First-principles data

Compound, Space group, System, Functional, Remark, Result, measured
Y₂SnSe₄, C2/m, -, TASK, doubtful, me* 0.38 m₀, -
Rh, I4/mmm, -, AM05, -, calculated Eg 0.00 eV, "Rh (Fm-3m): band gap 0 eV (a metal, no gap)"
FeNi5, P-62m, -, r2SCAN, -, lowest zone-center optical phonon frequency (negative if imaginary) 151.1 1/cm, -
Y₂O₂S (yttrium oxysulphide), P6₃/mmc, -, r2SCAN, -, formation energy from the elements -3.56 eV per atom, -
alpha-quartz silicon dioxide, P3₂21, -, PET-OMAD-S (machine-learned potential), without LO-TO splitting, highest-frequency Γ mode without LO–TO splitting 1124 1/cm, "highest zone-centre phonon 1157 cm⁻¹ (1.5 K, infrared reflectivity fit)"
MgSn5, P-62m, -, PBEsol, -, lowest zone-center optical phonon frequency (negative if imaginary) 28.75 1/cm, -
Sr4Br3Cl5, Pm, +1.8% shear strain between [100] and [010], PBEsol, -, E_strain 0.297 meV per atom; τ 0.170 GPa, -
L12 titanium trialuminide, -, +1% biaxial strain parallel to (001), r2SCAN, -, cell volume per atom 15.7 Å³/atom, -
ordered Hg₀.₈Cd₀.₂Se₀.₄Te₀.₆, Imm2, -, LDA, -, lowest zone-center optical phonon frequency (negative if imaginary) 16.24 1/cm, -
Cs₂SrGe₂Se₂S₂, C2/m, -, r2SCAN, -, crystal density 4.220 g/cm^3; average distance from each atom to its closest neighbor 2.756 Å; length of lattice vector a 18.14 Å; cell parameter along the b axis 4.054 Å; cell parameter along the c axis 8.753 Å; β (conventional cell) 118.2 deg, -
ordered Mg₀.₅Zn₀.₅In₂O₄, R3m, -, PBEsol, -, me* 0.19 m₀, -
2H-tantalum(IV) sulfide, -, -1.5% biaxial strain parallel to (0001), rev-vdW-DF2, -, lowest zone-center optical phonon frequency (negative if imaginary) 28.99 1/cm, -
TlInCl₃, R3, -0.75% biaxial strain parallel to (0001), PBEsol, -, "lowest zone-center optical phonon frequency (negative if imaginary) 32.79 1/cm; relative permittivity εr (electronic contribution, averaged over directions) 4.316; directionally averaged long-wavelength refractive index 2.078", -
CuAlSSe, I2₁2₁2₁, -, r2SCAN, -, crystal density 4.202 g/cm^3; average distance from each atom to its closest neighbor 2.312 Å; length of lattice vector a 5.434 Å; cell parameter along the b axis 5.445 Å; cell parameter along the c axis 10.77 Å; ⟨d⟩ from the Cu site to its 4 NNs 2.366 Å, -
CsRbPdH₂, R3m, -, PBEsol, -, me* 0.76 m₀, -
In₄BAs₅, Imm2, -, r2SCAN, -, crystal density 5.596 g/cm^3; average distance from each atom to its closest neighbor 2.423 Å; length of lattice vector a 4.112 Å; cell parameter along the b axis 20.73 Å; cell parameter along the c axis 5.880 Å; ⟨d⟩ from the B site to its 4 NNs 2.217 Å, -
Sc2SeTe2, R-3m, -, LDA, without LO-TO splitting, highest-frequency Γ mode without LO–TO splitting 251 1/cm, -
Be₄Te₃O, P4̄3m, -, r2SCAN, -, crystal density 5.080 g/cm^3; average distance from each atom to its closest neighbor 2.048 Å; length of lattice vector a 5.219 Å; average distance between Te and its 4 nearest neighbours 2.448 Å; average distance between O and its 4 nearest neighbours 1.808 Å, -
LaCoAl₆, P4/mmm, -, PBEsol, -, calculated Eg 0.00 eV, -
Sc₂AuIn, P4/mmm, -, r2SCAN+SOC, -, cell volume per atom 20.8 Å³/atom, -
In2BAlAs4, R3m, -, r2SCAN, -, formation energy from the elements -0.13 eV per atom, -
CdZn3S4, Amm2, -, HSE06, -, "calculated direct gap Eg,dir 2.846 eV", "Cd0.25Zn0.75S (alloy, P63mc): band gap 3.2 eV (film, optical absorption)"
V2AlC, R3m, -, PBEsol, without LO-TO splitting, highest-frequency Γ mode without LO–TO splitting 726 1/cm, -
ZnInAlS4, I-4, -, HSE06, -, lowest zone-center optical phonon frequency (negative if imaginary) 90.89 1/cm, -